Calculated properties

With r²SCAN+rVV10, we obtain for the Hf3 N4 Nb1 (11-20) surface (R-3m) (4.7 Å thick) a near-Fermi-level density of states (DOS, window half-width ≈ 0.2 eV) of 0.689 states/eV per atom. With HSE, we obtain for the Al2 Ni1 Pd6 (001) surface (Fmmm) (12.0 Å thick) (remark: doubtful: it includes the strain energy of another functional's geometry) an E<sub>surf</sub> of 1.5 J/m2. With r²SCAN, we obtain for magnesium-site vanadium (4-fold site) in Mg3 Nb6 O11 (P-3m1) (1 out of 6) (remark: doubtful: the moment doesn't fit the electron count, so bands are partly filled on this k-mesh) a total magnetic moment per cell of 2.125 μ_B and a maximum local spin moment of 1.620 μ_B. With GGA-PBEsol, we obtain for the Ca1 Ge1 Pd1 (010) surface (P2<sub>1</sub>/c) (5.7 Å thick) an E<sub>surf</sub> of 1.1 J/m2. Calculations on a neutral Fe vacancy in MgFe3C (Pm-3m) (35-atom cell, from the pure elements) with MACE-MPA-0 (machine-learned potential) yield a formation enthalpy of 0.8 eV. Calculations on a neutral vacant calcium site (site 1 of 2) in Ca3 Cr1 N3 (Cmcm) (28-atom host supercell) with r²SCAN yield an average displacement of first-nearest-neighbor atoms away from the defect site of 0.150 Å and a max. displacement of host atoms of 0.226 Å. Calculations on Cd substituting for Bi in ScBi2AlO6 (P21/c) (1 in 8) with r²SCAN yield an a-axis lattice constant of 5.422 Å, a b-axis lattice constant of 5.596 Å, a lattice parameter c of 9.470 Å, an average of the 8 shortest interatomic distances from the doping site of 2.557 Å and a volumetric strain based on volume per atom of -1.065 %. With HSE, we obtain for ruthenium-site silver in L12 NbRu<sub>3</sub> (1 out of 24) a near-Fermi-level density of states (DOS, window half-width ≈ 0.4 eV) of 0.786 states/eV per atom. Calculations on the Al1 As2 B2 P1 (100) surface (Imm2) (7.0 Å thick) with LDA yield a calculated E<sub>g</sub> (direct) of 0.606 eV. With r²SCAN, we obtain for the (001) surface of Sc5S2 (C2/c) (9.3 Å film) an E<sub>surf</sub> of 1.3 J/m2. With rVV10, we obtain for a sheet of Mo3Re2S7Te3 (Cm) (1 layer) an energy of cleavage of 0.5 J/m2. With HSE, we obtain for Cd1 P1 Sb1 (C2) an a-axis lattice constant of 4.771 Å, a b-axis lattice constant of 11.59 Å, a lattice parameter c of 6.266 Å, a theoretical density of 5.451 g/cm^3, a mean nearest-neighbor separation of 2.464 Å and a cell angle beta (conventional cell) of 111.1 deg. With GGA-PBEsol, we obtain for the Co2 P2 Zr1 (11-20) surface (P-3m1) (3.6 Å thick) a near-Fermi-level density of states (DOS, window half-width ≈ 0.2 eV) of 1.178 states/eV per atom. With r²SCAN+D3(BJ)-ATM, we obtain for fluorine-site sulfur (next to 1 Al) in Al1 F7 Mg1 Na2 (Imma) (1 out of 28) a calculated maximum bandgap in the neighbourhood of the Fermi energy of 3.791 eV and a calculated gap between the highest occupied and lowest unoccupied levels of 1.033 eV. With r²SCAN, we obtain for the Pd2 Si2 Sr1 (100) surface (I4/mmm) (8.5 Å thick) an E<sub>vac</sub> − E<sub>F</sub> of 3.8 eV. With LDA, we obtain for the Fe8 Sn1 (001) surface (I4/mmm) (3.6 Å thick) a total magnetic moment per atom of 2.3 μB/atom. With HISS, we obtain for a neutral vacant sulfur site in ordered SnS<sub>0.5</sub>Se<sub>0.5</sub> (R3m) (28-atom host supercell) a calculated maximum bandgap in the neighbourhood of the Fermi energy of 0.348 eV and a calculated gap between the highest occupied and lowest unoccupied levels of 0.292 eV. Calculations on a neutral vacant silver site in Ag2 Ca3 Pd1 (P4/mmm) (24-atom host supercell) with BEEF-vdW yield a near-Fermi-level density of states (DOS, window half-width ≈ 0.4 eV) of 0.578 states/eV per atom. Calculations on a neutral vacant zinc site (site 1 of 3) in Cd2 Mg1 S6 Zn3 (Cm) (36 atoms per supercell, pure elements as reference) with SevenNet-l3i5 (machine-learned potential) yield a formation enthalpy of 3.5 eV. Calculations on La1 O3 Sc1 (R3c) with GGA-PBEsol yield an average volume per atom of 13 A^3/atom. In experiments on La1 O3 Sc1 (Pnma), the volume is 13.31 Å³/atom (diffraction). With vdW-DF-C09, we obtain for alpha-SrSiO<sub>3</sub> (remark: doubtful: it includes the strain energy of another functional's geometry) an E<sub>f</sub> of -3.2 eV/atom. Experiment gives it a formation enthalpy of -371.2 kcal/mol, or -3.219 eV/atom (single crystal, 298 K). Calculations on a neutral oxygen interstitial defect in B1 In4 Sb5 (Cm) (30-atom host supercell) with TM yield a near-Fermi-level density of states (DOS, window half-width ≈ 0.4 eV) of 0.033 states/eV per atom. With PBEsol+DMFT, we obtain for calcium-site scandium in Ca1 Cr2 O6 (C2/m) (1 out of 4) a largest lasting magnetic moment of any d shell in the paramagnetic regime of 1.546 μ_B and a maximum equal-time d-shell moment of 2.119 μ_B. With rMS-RPBEl, we obtain for nitrogen-site oxygen in anti-ReO3-type Na<sub>3</sub>N (1 out of 8) a substitutional energy of -4.6 eV. Calculations on germanium-site indium in Ge2 N2 O1 (Cmc2<sub>1</sub>) (1 out of 16) with r²SCAN yield a total magnetic moment per cell of 1 μ_B and a maximum local spin moment of 0.263 μ_B. Calculations on Al7 As1 P6 (R3m) with r²SCAN yield an a-axis lattice constant of 3.892 Å and a lattice parameter c of 66.82 Å. Calculations on the Pt4 Rh1 V5 (101) surface (P4/mmm) (10.6 Å thick) with HSE yield a calculated electronic band gap of 0.0 eV. With PBEsol+DMFT, we obtain for the Ge1 Mn2 Se4 (101) surface (I-42m) (5.1 Å thick) (remark: not the ground state) a largest lasting magnetic moment of any d shell in the paramagnetic regime of 4.789 μ_B and a maximum equal-time d-shell moment of 4.812 μ_B. Calculations on neutral gallium on the cobalt site in Co2 Ga1 Y2 (P4/mbm) (30 atoms per supercell, pure elements as reference) with r²SCAN+rVV10 yield a formation enthalpy of -0.9 eV. Calculations on the (001) surface of SrCu2In5 (C2/m) (8.1 Å film) with r²SCAN+SOC yield an E<sub>surf</sub> of 0.7 J/m2. With r²SCAN, we obtain for strontium-site scandium (site 2 of 2) in Cl6 Na1 Sr2 Tl1 (R3) (1 out of 8) a total magnetic moment per cell of 1 μ_B and a maximum local spin moment of 0.721 μ_B. Calculations on the Br1 H1 In1 (001) surface (C2/m) (13.4 Å thick) with HSE (remark: doubtful: it includes the strain energy of another functional's geometry) yield an E<sub>surf</sub> of 0.1 J/m2.